Calculated properties

Si2GeO6 [C222, No. 21] by SevenNet-l3i5 (machine-learned potential) -> volume 14.9 Å³/atom
HfS3 [P21/m, No. 11], nanosheet, 1-layer slab by r²SCAN -> calculated band gap 1.42 eV; vs measured: bulk HfS3 (monoclinic P2_1/m, P21/m): band gap 2.45 eV (single crystal, UV-VIS absorption)
(1 1 0) Na2HF surface [P4/mmm, No. 123], thickness t = 7.0 Å by HSE06@PBE -> electron affinity 0.69 eV
Ge3SnSi2N8 [P1, No. 1] by PET-MAD-S 1.6 (machine-learned potential) -> formation energy -0.37 eV/atom
ordered In1.5Ga0.5O3 [R3, No. 146] by SevenNet-l3i5 (machine-learned potential) -> volume 12.4 Å³/atom
Cd2AsBr [P3m1, No. 156] by GGA-PBE -> calculated gap between filled and empty levels 0.000 eV
CrMnTe2 [R3m, No. 160] by LDA -> density of states within about 0.2 eV of the Fermi level 0.874 states/eV per atom, mean Fermi velocity 2.380 10⁵ m/s, spin polarisation near the Fermi level 20.22 %, largest spin moment on one atom 4.151 μB
NbSiAs [P4/nmm], (100) surface, 5.2 Å film by GGA-PBEsol -> surface energy 2.19 J/m2
3R-MoSSe, nanosheet, 2-layer by PBE+D3(BJ) (remark: doubtful) -> ionization energy 4.48 eV
BiSbSeTe2, Sn substituting for Sb in a sheet, 1 in 4 by PW91 (remark: doubtful) -> net spin moment of the cell 0.318 μB, largest spin moment on one atom 0.047 μB
ordered Al0.5Ga0.5N [P4/mmm, No. 123] by PET-OMat-S (machine-learned potential) -> volume 9.1 Å³/atom
epsilon-GaSe, nanosheet, 2-layer by PBE0@PBE -> calculated smallest direct gap 2.919 eV; vs measured: bulk GaSe (ε, P-6m2): smallest direct gap 2.03 eV (single crystal, optical absorption)
(11-20) wurtzite AgBr surface [P63mc, No. 186], thickness t = 8.7 Å by GGA-PBEsol -> electron affinity 4.43 eV; vs measured: AgBr (Fm-3m): electron affinity 3.5 eV
(0 1 0) MnFe2 surface [Cmmm, No. 65], thickness t = 6.0 Å by GGA-PBE (remark: doubtful) -> mean distance to the nearest neighbour 2.423 Å, distance between the film's outermost nuclei 4.052 Å, shortest distance between two atoms 2.405 Å
Be2ZnCd3Te6 [P1] by GGA-PBEsol -> mean distance from Cd to its 4 nearest neighbours 2.789 Å
GeBi2Te4 [R-3m, No. 166], nanosheet, 1-layer slab by LDA -> ionization energy 5.27 eV
In5AlP6 [P-4m2, No. 115], substitutional Ga on the Al site, 1 in every 4 substituted by r2SCAN0 -> calculated widest gap near the Fermi level 2.723 eV, calculated gap between filled and empty levels 2.723 eV
ScAlO3 [R3c, No. 161] by GGA-PBE -> hole mass (harmonic mean over directions) 1.116 m_e
(1 1 0) zinc-blende CdSe surface, thickness t = 8.8 Å by r²SCAN -> calculated smallest direct gap 1.787 eV; vs measured: bulk CdSe (sphalerite, F-43m): band gap 1.7 eV (300 K, direct)
Mo4CoPtNi2 [P4/mmm, No. 123] by BLYP -> net magnetic moment 0.15 μB/atom
Mg4Zn3O7 [C2/m] by r²SCAN -> volume 9.5 Å³/atom
MoW2O9 [Cmmm, No. 65] by r²SCAN (remark: doubtful: the cell and its end members may not have kept one structure) -> energy of mixing from WO3 and MoO3 in the P6/mmm structure 0.950 meV/atom
CdSnAsP [I212121, No. 24] by r2SCAN+D3(BJ) -> calculated band gap 0.36 eV
KScO2 [R-3m, No. 166] by LDA -> lattice constant a 3.158 Å, lattice constant c 17.90 Å, density 3.740 g/cm³, mean distance to the nearest neighbour 2.247 Å, shortest distance between two atoms 2.116 Å; vs measured: a = 3.22, c = 18.3 Å (α-NaFeO2 type, powder), density 3.46 g/cm³ (α-NaFeO2 type, powder)
TaN, (11-20) surface slab, about 9 Å thick, with vanadium in place of the outermost tantalum by GGA-PBEsol -> net magnetic moment 0.25 μB/atom
Ge2Sb4SeTe7 [Cm, No. 8] by r2SCAN+rVV10 (remark: doubtful: the gap is so narrow that the bands may be inverted) -> mean electron effective mass 0.19 m_e
(0 1 0) fergusonite LaNbO4 surface [C2/c, No. 15], thickness t = 5.7 Å by GGA-PBEsol -> mean distance to the nearest neighbour 1.927 Å, distance between the film's outermost nuclei 4.724 Å, shortest distance between two atoms 1.826 Å
SnGeSi4O12 [C2, No. 5] by WC -> mean electron effective mass 0.67 m_e
antifluorite Li2Te [Fm-3m], (111) surface, 7.4 Å film by GGA-PBEsol -> calculated band gap 2.96 eV
TiNbO4 [P-421m, No. 113], neutral vacant O site (next to 1 Nb and 2 Ti), 24-atom supercell by LDA -> mean outward shift of the defect site's first shell of neighbours 0.060 Å, largest shift of a host atom 0.250 Å
(1 0 0) Ga3AsP2 surface [Cmc21, No. 36], thickness t = 5.8 Å by vdW-DF-cx -> electron affinity 4.42 eV
LaScTe3 [P3m1, No. 156], nanosheet, 3-layer by PET-MAD-S 1.6+D3(BJ) (machine-learned potential) -> cleavage energy 0.27 J/m2